{"formula": "RuCoAl₂ intermetallic", "sg": "P4/mmm", "xc": "DFT-LDA", "cell length a [angstrom]": 2.893, "unit-cell parameter c [angstrom]": 5.753, "density [g/cc]": 7.381, "average distance from each atom to its closest neighbor [angstrom]": 2.486}
{"formula": "In₆PNAs₄", "sg": "Pmm2", "case": "-1.2% biaxial strain in the (001) plane", "xc": "DFT (PBE)", "energy difference ΔE with respect to the unstrained lattice [meV per atom]": 1.865, "mean in-plane stress σ∥ (positive = tensile) [GPa]": -0.942}
{"formula": "Si₂Sb₂O", "sg": "I4/mmm", "xc": "DFT (PBE)", "cell length a [angstrom]": 5.135, "unit-cell parameter c [angstrom]": 10.37, "density [g/cc]": 3.835, "average distance from each atom to its closest neighbor [angstrom]": 2.081}
{"formula": "ordered W₀.₅Mo₀.₅N", "sg": "Imm2", "case": "+0.8% biaxial strain in the (010) plane", "xc": "DFT (r2SCAN)", "DOS near EF (about ±0.2 eV) [states/eV per atom]": 0.406, "energy difference ΔE with respect to the unstrained lattice [meV per atom]": 2.158, "mean in-plane stress σ∥ (positive = tensile) [GPa]": 4.471}
{"formula": "GeSiAs₂O", "sg": "Cc", "case": "-1.2% biaxial strain in the (100) plane", "xc": "DFT (PBEsol)", "cell length a [angstrom]": 10.57, "b [angstrom]": 6.266, "unit-cell parameter c [angstrom]": 6.023, "density [g/cc]": 4.439, "average distance from each atom to its closest neighbor [angstrom]": 1.988, "minimum first-shell distance around As [angstrom]": 2.373}
{"formula": "TiTa2NbO8", "sg": "Cmmm", "xc": "DFT (PBE)", "enthalpy of formation [eV atom⁻¹]": -2.7}
{"formula": "ordered GaP₀.₂As₀.₆Sb₀.₂", "sg": "R3m", "case": "on the lattice of In5PAs3Sb", "xc": "SevenNet-l3i5 (machine-learned potential)", "remark": "without LO-TO splitting", "maximum zone-center phonon frequency (no LO-TO splitting) [1/cm]": 236}
{"formula": "Mg₃Cd₄SeTe₆", "sg": "Cm", "xc": "LAK", "calculated lowest direct bandgap [eV]": 2.039}
{"formula": "ReO3-type WO₃", "xc": "WC", "volume per atom [A^3/atom]": 14, "measured": "WO3 (P21/c): volume 13.24 Å³/atom (diffraction)"}
{"formula": "ordered Hf₀.₅Ti₀.₅O₂", "sg": "P4̄m2", "case": "at 6 GPa", "xc": "TPSS", "remark": "doubtful", "direction-averaged hole mass mh (harmonic mean) [mₑ]": 1.165}
{"formula": "LiPF4", "sg": "P-43m", "xc": "DFT (PBEsol)", "remark": "doubtful", "me* [mₑ]": 1.97}
{"formula": "InAl₂N₃ (indium aluminum nitride)", "sg": "P3m1", "case": "on the lattice of InGa2N3", "xc": "DFT-LDA", "average distance from each atom to its closest neighbor [angstrom]": 1.933, "average nearest-neighbor distance at the 4-coordinate Al site [angstrom]": 1.950}
{"formula": "GeSi₂O₆", "sg": "C2", "case": "+2% uniaxial strain along [001]", "xc": "DFT (PBE)", "energy difference ΔE with respect to the unstrained lattice [meV per atom]": 1.452, "uniaxial normal stress (compression negative) [GPa]": 1.711}
{"formula": "SrCo₂P₂ (strontium cobalt phosphide)", "sg": "I4/mmm", "case": "+1.6% uniaxial strain along [001], other dimensions held", "xc": "DFT-LDA", "DOS near EF (about ±0.2 eV) [states/eV per atom]": 0.932, "largest on-site spin moment [μB]": 0.003}
{"formula": "K₆ZnSe₄ (potassium zinc selenide)", "sg": "P6₃mc", "case": "at 1.5 GPa", "xc": "HSE06@PBE", "calculated lowest direct bandgap [eV]": 2.619}
{"formula": "ordered W₀.₅Mo₀.₅Se₁.₇₅Te₀.₂₅", "sg": "P3m1", "xc": "GFN1-xTB (tight binding)", "direction-averaged hole mass mh (harmonic mean) [mₑ]": 0.727, "polycrystalline shear modulus in the Voigt-Reuss-Hill approximation [GPa]": 34.03, "E_VRH [GPa]": 84.24, "elastic constant C11 [GPa]": 155.9, "elastic constant C12 [GPa]": 18.66}